## SrCdO2 (R-3m, #166)
WC results
calculated E_g^dir: 2.101 eV

## strontium telluride (P6_3/mmc, #194), -2.4% uniaxial strain parallel to [11-20]
GW (G₀W₀@r2SCAN) results
calculated bandgap energy: 3.1 eV
measured: unstrained SrTe (Fm-3m): smallest direct gap = 3.6 eV (optical spectroscopy)

## B3AlN4 (Cm)
HSE results
calculated bandgap energy: 2.9 eV

## SrWO4 (P2/c)
GGA-PBEsol results
cell volume per atom: 14 Å³ per atom